DFT results

Q: What does vdW-DF give for orthorhombic tantalum tungsten oxide (TaWO$_{5}$) [#38] (on the lattice of RuWO5)?
A: The calculated band-gap energy is 0.0 eV.

Q: What does HSE03 give for orthorhombic ZnMgHF$_{3}$ [#63]?
A: The calculated band-gap energy is 6.7 eV.

Q: What does DFT-PBE give for orthorhombic barium titanium tin oxide (Ba$_{3}$Ti$_{2}$SnO$_{9}$) [#25] (+1.6% uniaxial strain along [100])?
A: The calculated band-gap energy is 1.9 eV.

Q: What does hybrid DFT (HSE06) give for rhombohedral potassium rubidium cadmium oxide (KRbCd$_{2}$O$_{3}$) [#166] (at 2 GPa)?
A: The calculated band-gap energy is 0.4 eV.

Experimentally, ZnTe (P63mc) has a band gap of 2.3 eV (nanostructure, micro-photoluminescence of single nanowires at room temperature).
Q: What does PBE0@PBE give for wurtzite ZnTe [P63mc]?
A: The calculated band-gap energy is 2.9 eV.

Q: What does PBE0@PBE give for In2GeSiO7 [Cm] (-2.4% biaxial strain in the (010) plane)?
A: The calculated band-gap energy is 4.8 eV.

Q: What does PBE0@PBE give for trigonal magnesium cadmium telluride (MgCdTe$_{2}$) [#156]?
A: The calculated band-gap energy is 2.8 eV.

Task: estimate the HSE06@PBE result for BiSbS3 [Cc].
Answer: calculated band-gap energy 2.0 eV

Measurements on NaBr (Fm-3m) find a band gap of 7.5 eV (rock-salt, approximate).
Task: estimate the PBEsol+D3(BJ) result for rock-salt NaBr [#225].
Answer: calculated band-gap energy 4.0 eV

In experiments on unstrained AlLi (NaTl type, Fd-3m), the band gap is 0 eV (metallic, no gap).
Q: What does DFT-PBE give for NaTl-type AlLi (+1% biaxial strain in the (111) plane)?
A: The calculated band-gap energy is 0.0 eV.

In experiments on unstrained RuSi (P213), the band gap is 0.31 eV (activated resistivity).
Q: What does DFT-PBE give for B20 RuSi (+3% biaxial strain in the (001) plane)?
A: The calculated band-gap energy is 0.0 eV.

Q: What does hybrid DFT (HSE06) give for tetragonal lead hafnium titanium oxide (Pb$_{2}$HfTiO$_{6}$) [#123] (remark: doubtful: the step to a band edge, which was taken from another method's bands, may not hold here)?
A: The calculated band-gap energy is 3.6 eV.

Task: estimate the HSE06@PBE result for a 2D sheet of PtZrS$_{2}$Se$_{2}$ (+3% uniaxial strain along a shortest lattice vector).
Answer: calculated band-gap energy 1.2 eV

Task: estimate the hybrid DFT (HSE06) result for PbZnSe2 [P-6m2].
Answer: calculated band-gap energy 0.5 eV

Task: estimate the HSE06@PBE result for NaAuRe2O8 [I-4] (at 6 GPa).
Answer: calculated band-gap energy 2.3 eV

Q: What does HSE06@PBE give for monoclinic Sn$_{2}$GeSi$_{3}$N$_{8}$ [#6] (+1.5% shear strain between [010] and [100])?
A: The calculated band-gap energy is 3.2 eV.

When Ta2O5 (phase not stated) is measured, the band gap is 4.0 eV (n-type).
Task: estimate the HSE06@PBE result for orthorhombic tantalum oxide (Ta$_{2}$O$_{5}$) [#55] (+2.4% biaxial strain in the (010) plane, other dimensions held).
Answer: calculated band-gap energy 4.8 eV

Experiment gives GaAlO3 (alloy, R-3c) a band gap of 6.45 eV (film, XPS energy-loss onset).
Q: What does GW (G₀W₀@PBE) give for rhombohedral gallium aluminum oxide (GaAlO$_{3}$) [#155] (at 7.5 GPa)?
A: The calculated band-gap energy is 6.3 eV.

Task: estimate the hybrid DFT (HSE06) result for orthorhombic FePI [#31] (on the lattice of FeAsI).
Answer: calculated band-gap energy 1.2 eV

Task: estimate the revTPSS result for rhombohedral lead ruthenium phosphide (PbRuP$_{2}$) [#160] (at 4 GPa).
Answer: calculated band-gap energy 0.0 eV

Q: What does DFT (r2SCAN) give for Ti3Nb2Cr3N8 [Pm] (+3.6% biaxial strain in the (010) plane)?
A: The calculated band-gap energy is 0.0 eV.

Q: What does HSE06@PBE give for cubic PbCsBr$_{3}$ [#221]?
A: The calculated band-gap energy is 2.1 eV.

Measurements on unstrained SnO2 (rutile, P42/mnm) find a band gap of 3.6 eV (single crystal).
Q: What does GW (G₀W₀@PBE) give for rutile SnO2 [P42/mnm] (-1% biaxial strain in the (001) plane)?
A: The calculated band-gap energy is 1.9 eV.

Q: What does GLLB-SC give for cubic aluminum gallium phosphide (AlGa$_{3}$P$_{4}$) [#215]?
A: The calculated band-gap energy is 2.6 eV.

Q: What does DFT-PBE give for trigonal intermetallic FeNi$_{5}$ [#164] (-1.2% uniaxial strain along [0001])?
A: The calculated band-gap energy is 0.0 eV.

Task: estimate the DFT-PBE result for monoclinic rubidium lithium fluoride (RbLiF$_{2}$) [#15] (-1% uniaxial strain along [100]).
Answer: calculated band-gap energy 6.6 eV

When MgSnO3 (phase not stated) is measured, the optical gap is 3.38 eV (film, direct allowed, spray-deposited from 1:1 Mg:Sn solution, annealed at 500 C, Tauc plot).
Q: What does GW (G₀W₀@PBEsol) give for MgSnO3 [Pm-3m]?
A: The calculated band-gap energy is 2.1 eV.

As measured, unstrained ZnO (zinc blende, F-43m) has a band gap of 3.27 eV.
Task: estimate the GW (G₀W₀@PBE) result for cubic zinc oxide (ZnO) [#216] (-0.5% biaxial strain in the (111) plane).
Answer: calculated band-gap energy 1.7 eV

Task: estimate the hybrid DFT (HSE06) result for trigonal gallium indium nitride (GaIn$_{2}$N$_{3}$) [#156].
Answer: calculated band-gap energy 1.0 eV

Q: What does r2SCAN+rVV10 give for TaSi2C3 [Imm2]?
A: The calculated band-gap energy is 0.0 eV.

Q: What does DFT-PBEsol give for Ba3Sn2Te7 [I4/mmm] (at 1 GPa)?
A: The calculated band-gap energy is 0.0 eV.

Q: What does DFT-PBE give for rhombohedral beryllium palladium fluoride (BePdF$_{6}$) [#148] (-1.2% biaxial strain in the (0001) plane)?
A: The calculated band-gap energy is 1.5 eV.